First-principles data

Co2Fe(0001) surface [P-3m1, No. 164], 18.5 Å film by PBE → total magnetic moment per atom 1.97 μB per atom
CoSi, (001) slab, about 9 Å thick, with Ni for the outermost Co by PBEsol → mean nearest-neighbor separation 2.288 Å, distance between the outermost atomic planes 7.332 Å, shortest interatomic distance between a substituted site and the remainder of the film 2.259 Å
ordered Hf0.75Ti0.25O2 [I-42m, No. 121] by PBE+U → cell volume per atom 11.2 A^3/atom
Ru2TaTi [Pmma, No. 51] by PBE → D(E) averaged from about 0.2 eV below to about 0.2 eV above E_F 0.663 states/eV per atom
TiWO5 [Pmn21] by PET-MAD-S 1.6 (machine-learned potential) → lowest zone-centre optic mode frequency (negative when imaginary) 27.70 cm^-1
NbO5Ta(010) surface [Cm, No. 8], 5.8 Å film by r2SCAN (remark: doubtful: it includes the strain energy of another functional's geometry) → specific surface energy 0.78 J m⁻²
ordered MgS0.5Se0.5(11-20) surface [R3m, No. 160], 6.1 Å film by PET-OMAD-S (machine-learned potential) → specific surface energy 0.56 J m⁻²
AlGaNP(11-20) surface [P3m1, No. 156], 5.3 Å film by PBEsol → specific surface energy 0.74 J m⁻²
ferroelectric NNaO2(100) surface, 3.5 Å film by PBEsol → mean nearest-neighbor separation 1.518 Å, slab thickness between the outermost nuclei 1.950 Å, minimum distance between any two atoms 1.258 Å
GeN2Zn(11-20) surface [P3m1, No. 156], 4.8 Å film by PBE → EA 5.08 eV
SiZr3(100) surface [P42/n, No. 86], 10.9 Å film by PBEsol → D(E) averaged from about 0.2 eV below to about 0.2 eV above E_F 1.138 states/eV per atom
open-framework Si (Si24) by LDA → calculated widest band gap in the vicinity of the Fermi level 0.437 eV, calculated HOMO-LUMO energy gap ΔE_HL 0.437 eV [measured: band gap = 1.29 eV (powder, optical absorption edge)]
ordered AlP0.75As0.25 [R3m, No. 160] by PBE → hole effective mass m_h* harmonically averaged over directions 0.339 m_0, shear modulus (VRH average) 45.19 GPa, Young's modulus (Voigt–Reuss–Hill average) 113.8 GPa, elastic constant C11 147.4 GPa, elastic constant C12 48.85 GPa
In4N2PSb [P1, No. 1], V_N^{×} (site 1 of 2), 32-atom cell, from the pure elements by MACE-MPA-0 (machine-learned potential) → formation energy -0.68 eV
ZrTiSi2 [Pmn21], (100) surface, 5.6 Å film by PBE → work function Φ 3.87 eV
GeSe, Pb_Ge in a sheet, 1 in 16 by PBEsol → unit cell dimension a 3.964 Å, lattice parameter b 4.113 Å, distance between the outermost atomic planes 2.861 Å, mean dopant–neighbour distance over the 3 closest atoms 2.854 Å, areal strain based on area per atom 1.404 %
Al4C6Hf3 [R-3m, No. 166], Al_Hf^{×} (site 2 of 2), 52-atom cell by PBEsol → D(E) averaged from about 0.4 eV below to about 0.4 eV above E_F 0.154 states/eV per atom
filled skutterudite Fe4Sb12Sr by AM05 (remark: doubtful) → D(E) averaged from about 0.4 eV below to about 0.4 eV above E_F 0.541 states/eV per atom, spin polarisation of the electronic states near the Fermi level -60.05 %
Al2Ga2Hf3Sc [C2/m, No. 12] by MACE-MPA-0 (machine-learned potential) → cell volume per atom 18.5 A^3/atom
ZrSiS [P4/nmm], neutral Zr vacancy, 24-atom cell by PBEsol → calculated HOMO-LUMO energy gap ΔE_HL 0.000 eV
Ge4SSe2Te [Pm, No. 6], I_Se (site 1 of 2), 1 in 8 by r2SCAN+rVV10 (remark: doubtful: it includes the strain energy of another functional's geometry) → substitution energy E_sub 0.95 eV
ordered GaSe0.25S0.75 [Pm, No. 6], V_Ga^{×} (site 4 of 4), 32-atom cell by PBEsol → calculated widest band gap in the vicinity of the Fermi level 1.242 eV, calculated HOMO-LUMO energy gap ΔE_HL 0.000 eV
Cl6FeRu [R3, No. 146], 2D form, 1 layer by rev-vdW-DF2 → ΔH_f -0.71 eV atom⁻¹
C2NbZr [R-3m, No. 166], V_Nb^{×}, 28-atom cell, from the pure elements by PET-OMat-S (machine-learned potential) → formation energy 6.12 eV
L12 Fe3Pt [Pm-3m], (111) surface, 8.6 Å film by LDA (VWN) → spin polarisation of the electronic states near the Fermi level -65.83 %, highest spin magnetic moment among all atomic sites 2.813 μB
CdMgSSe(11-20) surface [P3m1, No. 156], 8.3 Å film by PBEsol → EA 3.97 eV
Ba2ZrTiO6 [Fm-3m] by revPBE → calculated widest band gap in the vicinity of the Fermi level 2.344 eV, calculated HOMO-LUMO energy gap ΔE_HL 2.344 eV [measured: Ba2ZrTiO6 (alloy, Pm-3m): band gap = 3.3 eV (diffuse reflectance)]
CoCuTi2(010) surface [P21/m, No. 11], 7.5 Å film by LDA → mean nearest-neighbor separation 2.327 Å, slab thickness between the outermost nuclei 6.043 Å, minimum distance between any two atoms 2.211 Å
Pd3Si3TaTi2 [Amm2, No. 38] by PBE (remark: doubtful: it includes the strain energy of another functional's geometry) → ΔH_f -0.73 eV atom⁻¹
S phase (Al2CuMg) by PBEsol → D(E) averaged from about 0.2 eV below to about 0.2 eV above E_F 0.275 states/eV per atom
HfTaNbC3 [P-3m1], Zr substituting for Hf, 1 in 6 by SCAN → D(E) averaged from about 0.4 eV below to about 0.4 eV above E_F 0.258 states/eV per atom
wurtzite InP, V_P^{×}, 36-atom cell by BLYP (remark: doubtful) → net magnetic moment of the simulation cell (spin only) 0.221 μB, highest spin magnetic moment among all atomic sites 0.031 μB